{"formula": "Ba2SrTi3O9", "sg": "P4mm, #99", "xc": "PBE", "atomic volume [Å3/atom]": 13.1}
{"formula": "Zn2SSe", "sg": "P6_3mc, #186", "xc": "PBE", "unit-cell edge length a [Å]": 3.950, "lattice constant c [Å]": 12.95, "ρ [g/cc]": 4.591, "average nearest-neighbour interatomic distance [Å]": 2.388, "shortest S nearest-neighbour distance [Å]": 2.354, "d_max from S to its first coordination shell [Å]": 2.396}
{"formula": "L10 CuAu", "xc": "PBEsol+D3(BJ)", "remark": "doubtful", "average electron speed at the Fermi level [10⁵ m/s]": 9.229}
{"formula": "PFeO3", "sg": "P4mm", "case": "at 5 GPa", "xc": "PBE", "magnetization M [μB per atom]": 0.97}
{"formula": "Ag5Cu2Al5", "sg": "P3m1, #156", "xc": "rev-vdW-DF2", "D(E) averaged from about 0.4 eV below to about 0.4 eV above EF [states/eV per atom]": 0.316}
{"formula": "rock-salt tin antimonide", "sg": "Fm-3m, #225", "case": "[001] axis strained uniaxially by -0.5%", "xc": "MACE-MPA-0 (machine-learned potential)", "E_strained − E_unstrained [meV/atom]": 0.275, "uniaxial tensile stress (negative in compression) [GPa]": -0.607}
{"formula": "SnS (tin monosulfide)", "case": "isolated sheet", "xc": "PBE", "ionization energy [eV]": 4.62}
{"formula": "K6ZnS4", "sg": "P63mc", "case": "-1.5% uniaxial strain along [11-20]", "xc": "PBE", "calculated minimum direct band gap [eV]": 1.996}
{"formula": "Cs4TiSe4", "sg": "P-43m, #215", "xc": "LDA", "Hill shear modulus [GPa]": 7.68, "Young's modulus E in the Hill approximation [GPa]": 20.19, "C11 [GPa]": 33.52, "C12 [GPa]": 10.32, "C44 [GPa]": 5.80}
{"formula": "AuCu3-type ScIn3", "sg": "Pm-3m, #221", "xc": "PBE", "compression modulus [GPa]": 56}
{"formula": "CrO3 (chromium trioxide)", "sg": "Ama2, #40", "xc": "vdW-DF2", "remark": "doubtful", "mh* (harmonic average over directions) [mₑ]": 2.474}
{"formula": "In4GaAlP6", "sg": "Cm, #8", "case": "[100] axis strained uniaxially by -3%", "xc": "rVV10", "electron effective mass [mₑ]": 0.10}
{"formula": "YSc2In2N5", "sg": "R3m", "xc": "PBEsol", "calculated minimum direct band gap [eV]": 1.657}
{"formula": "beta-magnesium arsenide", "case": "+1% equibiaxial strain in (10-10)", "xc": "PBEsol", "atomic volume [Å3/atom]": 21.3, "measured": "unstrained Mg3As2 (Pn-3m): volume = 22.70 Å³/atom (diffraction)"}
{"formula": "Na2NbNO6", "sg": "R32, #155", "xc": "MACE-MPA-0+D3(BJ) (machine-learned potential)", "E_form [eV per atom]": -1.50}
{"formula": "monoclinic lithium metaborate", "case": "-2.25% uniaxial deformation along [001], cell otherwise fixed", "xc": "HSE06@PBE", "calculated bandgap energy [eV]": 7.58, "measured": "unstrained LiBO2 (P21/c): optical gap = 7.56 eV (vacuum-UV transmission cutoff)"}
{"formula": "HfTiO4 (hafnium titanate)", "sg": "I-4m2, #119", "xc": "PBEsol", "remark": "doubtful: it includes the strain energy of another functional's geometry", "E_form [eV per atom]": -3.28, "measured": "HfTiO4 (orthorhombic alpha-PbO2 type, disordered, Pbcn): formation enthalpy = -2034 kJ/mol (powder, 298 K, oxide-melt solution calorimetry with tabulated oxide enthalpies)"}
{"formula": "ScAl3O6", "sg": "R3, #146", "xc": "TPSS", "calculated bandgap energy [eV]": 5.37}
{"formula": "MgZn5O6", "sg": "Cm, #8", "case": "+2.4% uniaxial deformation along [100], cell otherwise fixed", "xc": "PBE+D3", "mh* (harmonic average over directions) [mₑ]": 0.595}
{"formula": "Sn3PtS7Se", "sg": "R3m, #160", "case": "[0001] axis strained uniaxially by +0.5%", "xc": "PW91", "electron effective mass [mₑ]": 0.53}
{"formula": "α-tin", "sg": "Fd-3m, #227", "xc": "PBE", "ρ [g/cc]": 5.348, "average nearest-neighbour interatomic distance [Å]": 2.882, "unit-cell edge length a [Å]": 6.656, "Sn-site bond length averaged over the 4 nearest neighbours [Å]": 2.882, "measured": "density = 5.76 g/cm³ (grey, 298 K), a = 6.489 Å (alpha)"}
{"formula": "LiGa2", "sg": "Fm-3m, #225", "case": "lattice fixed to that of AuGa2", "xc": "PBE", "remark": "without LO-TO splitting", "highest optical phonon frequency at Γ [1/cm]": 344}
{"formula": "KLaHf2O6", "sg": "P4/mmm, #123", "xc": "LDA", "calculated minimum direct band gap [eV]": 3.557}
{"formula": "GaAl2Sb3", "sg": "Imm2", "case": "-2% uniaxial strain along [010]", "xc": "PBE", "mh* (harmonic average over directions) [mₑ]": 0.110, "E_strained − E_unstrained [meV/atom]": 2.987, "uniaxial tensile stress (negative in compression) [GPa]": -1.574}
{"formula": "wurtzite aluminum nitride", "sg": "P6_3mc, #186", "case": "[11-20] axis strained uniaxially by -1.6%", "xc": "r2SCAN+D3(BJ)", "electron effective mass [mₑ]": 0.31}
{"formula": "Ge2CO2", "case": "isolated sheet, biaxially strained in plane by -1.5%", "xc": "PBE+D3", "ionization energy [eV]": 7.87}
{"formula": "Li8PbO6 (octalithium plumbate)", "sg": "R-3, #148", "xc": "PBE", "atomic volume [Å3/atom]": 9.5, "measured": "volume = 9.24 Å³/atom (diffraction)"}
{"formula": "GeSiO4", "sg": "P6_3, #173", "case": "-1% equibiaxial strain in (0001)", "xc": "RPBE", "calculated bandgap energy [eV]": 4.33}
{"formula": "NbP (niobium phosphide)", "sg": "F-43m, #216", "xc": "r²SCAN", "D(E) averaged from about 0.2 eV below to about 0.2 eV above EF [states/eV per atom]": 0.993, "average electron speed at the Fermi level [10⁵ m/s]": 3.254}
{"formula": "NbMoSSe3", "sg": "P3m1, #156", "case": "+0.5% equibiaxial strain in (0001)", "xc": "rev-vdW-DF2", "unit-cell edge length a [Å]": 3.355, "lattice constant c [Å]": 12.71, "ρ [g/cc]": 6.138, "average nearest-neighbour interatomic distance [Å]": 2.536, "shortest Mo nearest-neighbour distance [Å]": 2.444, "d_max from Mo to its first coordination shell [Å]": 2.560}
{"formula": "titanium dioxide (anatase)", "case": "[110] axis strained uniaxially by +0.5%", "xc": "GFN1-xTB (tight binding)", "calculated bandgap energy [eV]": 1.72, "measured": "unstrained TiO2 (anatase, I41/amd): band gap = 3.3 eV (approximate value)"}
{"formula": "LiHg2", "sg": "P6/mmm, #191", "xc": "LDA", "D(E) averaged from about 0.2 eV below to about 0.2 eV above EF [states/eV per atom]": 0.306}